vdW-DF2 predicts that Ag2CuTaTe4 (P-42m) has a mean atomic volume of 34.8 Å3/atom.
rev-vdW-DF2 gives BaGaAlS4 (P4/nbm) a mean atomic volume of 26.1 Å3/atom.
LDA gives wurtzite ZnO (P63mc) a mean atomic volume of 11.5 Å3/atom. In the lab, ZnO (P63mc) shows a volume of 11.80 Å³/atom (diffraction).
MACE-MPA-0 (machine-learned potential) gives Li3TaO4 (C2/m) (+1% biaxial strain in the (001) plane) a mean atomic volume of 9.8 Å3/atom. In experiments on unstrained Li3TaO4 (C2/c), the volume is 9.43 Å³/atom (293 K, diffraction).
AM05 gives W2CoPt (Pmm2) a mean atomic volume of 14.0 Å3/atom.
r2SCAN predicts that PtCu3 (I4/mmm) has a mean atomic volume of 12.5 Å3/atom.
PET-MAD-S 1.6 (machine-learned potential) gives Ba5CaSr3Mg3 (Cmm2) a mean atomic volume of 49.6 Å3/atom.
r2SCAN predicts that SrCd2C3N6 (C2/m) has a mean atomic volume of 14.4 Å3/atom.
PET-OMat-S (machine-learned potential) predicts that CsNa2Sb (Fm-3m) has a mean atomic volume of 33.8 Å3/atom.
r²SCAN+rVV10 gives PbGeTe3 (P-31m) a mean atomic volume of 32.7 Å3/atom.
HSE06 predicts that CdSn (Pm-3m) has a mean atomic volume of 25.4 Å3/atom.
PET-OMAD-S (machine-learned potential) predicts that Si3GeO8 (Pmmm) has a mean atomic volume of 8.2 Å3/atom.
HSE06 gives Co2AlGe2 (P-3m1) a mean atomic volume of 13.0 Å3/atom.
PBEsol gives Mg2GeO4 (Fddd) a mean atomic volume of 11.1 Å3/atom. Experimentally, Mg2GeO4 (Fd-3m) has a volume of 10.01 Å³/atom (diffraction).
r²SCAN+rVV10 gives Ni8Ga (I4/mmm) a mean atomic volume of 10.6 Å3/atom.
r2SCAN predicts that Ca4Au4AsP3 (Fmm2) has a mean atomic volume of 21.4 Å3/atom.
r²SCAN-L gives Sc2IrCu (Immm) a mean atomic volume of 16.9 Å3/atom.
LDA predicts that YTe2 (P4/nmm) has a mean atomic volume of 27.6 Å3/atom.
PBEsol predicts that La7In (Fm-3m) (+1.5% uniaxial strain along [110]) has a mean atomic volume of 31.9 Å3/atom.
r2SCAN predicts that RbCs2TeF (P4/mmm) has a mean atomic volume of 38.1 Å3/atom.
PBEsol predicts that BeCdGe2P4 (I-4) has a mean atomic volume of 19.6 Å3/atom.
MACE-MPA-0 (machine-learned potential) predicts that SrRhGa (P4/nmm) (-0.75% equibiaxial strain in (001)) has a mean atomic volume of 24.5 Å3/atom.
r²SCAN0 gives Ga5As4Sb (I-4m2) a mean atomic volume of 23.5 Å3/atom.
PBEsol predicts that NH4I (Imm2) has a mean atomic volume of 16.0 Å3/atom.